DFT results

[PBEsol] Au2CuSn3 (P-3m1), +0.75% uniaxial strain along [0001]: volume = 21.1 Å³/atom
[LDA] Sc4YN5 (R-3m): volume = 11.5 Å³/atom
[PBE] VNi2B12 (C2/c): volume = 7.7 Å³/atom
[PBE] Ir2PtNiSi4 (Pm), -1.2% uniaxial strain along [100]: volume = 14.2 Å³/atom
[PBEsol] GaAl2P3 (P3m1), -0.5% biaxial strain in the (11-20) plane: volume = 20.2 Å³/atom
[SevenNet-l3i5+D3(BJ) (machine-learned potential)] ordered Hf0.5Zr0.5O2 (P21/c): volume = 12.9 Å³/atom
[MACE-MPA-0 (machine-learned potential)] Ru2IrCo (P3m1): volume = 13.4 Å³/atom
[rigid-ion Morse (force field)] Ti3GeO8 (Cmmm), +1.2% biaxial strain in the (010) plane: volume = 10.4 Å³/atom
[PBE] ordered Hf0.5Ti0.5Ge0.5Si1.5 (C2), -1.6% biaxial strain in the (010) plane: volume = 15.3 Å³/atom
[r2SCAN] monoclinic Ga2S3: volume = 22.0 Å³/atom [experimental value: volume 21.34 Å³/atom (294 K, diffraction)]
[MACE-MPA-0 (machine-learned potential)] BaCoFeAs2 (I-4m2), -2% biaxial strain in the (001) plane: volume = 19.5 Å³/atom
[PET-OMat-S+D3(BJ) (machine-learned potential)] Ca3GeS (Imma): volume = 27.6 Å³/atom